Simulation summary

| Compound | Symmetry | Theory | Result | experimental value |
|---|---|---|---|---|
| Ga2ClBr5 | Pm | r2SCANh | computed minimum direct band gap 4.704 eV | - |
| PuSi (plutonium monosilicide) | Pnma, orthorhombic | hybrid DFT (HSE06) | net magnetization 2.94 Bohr magnetons per atom | saturation moment per atom 0.165 μB (saturation magnetisation) |
| Au4TeSe5 | I4/m | r2SCAN+D3(BJ) | density of states N(E) averaged over approximately E_F ± 0.2 eV 0.406 states/eV per atom | - |
| Cs2Sr2STe2 | C2/m, monoclinic | CAM-B3LYP | computed E_gap 5.80 eV | - |